DFT results

According to PET-MAD-S 1.6 (machine-learned potential), HfGeSi4N8 (I-4) (+0.5% uniaxial strain along [001]) has a volume per atom of 10.7 A^3/atom.
According to LDA, Ag3 Zn1 (Pm-3m) has a volume per atom of 15.4 A^3/atom.
According to PET-OMat-S (machine-learned potential), ZrNbCN (R3m) has a volume per atom of 11.9 A^3/atom.
According to PET-OMat-S (machine-learned potential), D022-TiGa₃ (I4/mmm) (-0.8% biaxial strain in the (100) plane) has a volume per atom of 15.7 A^3/atom. As measured, unstrained TiGa3 (I4/mmm) has a volume of 15.67 Å³/atom (diffraction).
At the PBEsol level, lacunar spinel Mo₄AlS₈ (F-43m) shows a volume per atom of 17.4 A^3/atom. In the lab, it shows a volume of 17.65 Å³/atom (diffraction).
At the LDA level, C1 Hf1 N6 Zr6 (Cm) (+0.75% biaxial strain in the (100) plane) shows a volume per atom of 11.8 A^3/atom.
According to SevenNet-0 (machine-learned potential), Cd3 Mg5 S8 (P-4) has a volume per atom of 24.2 A^3/atom.
At the PBE+U level, Fe1 Na1 O3 Tl1 (Fddd) shows a volume per atom of 12.9 A^3/atom.
At the rev-vdW-DF2 level, Ge1 S2 Sn1 (Pmc2₁) shows a volume per atom of 22.7 A^3/atom.
At the PBE level, Al1 Ni1 Ta1 (Amm2) shows a volume per atom of 14.1 A^3/atom.
According to PBEsol, Ge1 Si2 (Imm2) (+0.8% biaxial strain in the (001) plane) has a volume per atom of 21.0 A^3/atom.
According to PBE, La2YLuO6 (Pm) (-0.8% biaxial strain in the (100) plane) has a volume per atom of 14.9 A^3/atom.
At the PET-OMat-S+D3(BJ) (machine-learned potential) level, As2 Ga3 P1 (Cc) (+2.25% biaxial strain in the (010) plane) shows a volume per atom of 22.7 A^3/atom.
At the PET-OMAD-S+D3(BJ) (machine-learned potential) level, Hg5 S1 Se2 Te2 (Imm2) shows a volume per atom of 29.3 A^3/atom.
According to PBE, HfTi2MoN4 (P3m1) (at 3 GPa) has a volume per atom of 10.2 A^3/atom.
According to PET-OMAD-S (machine-learned potential), body-centered cubic columbium (at 16 GPa) has a volume per atom of 16.0 A^3/atom. As measured, Nb (Im-3m) at ambient pressure has a volume of 18.56 Å³/atom (diffraction).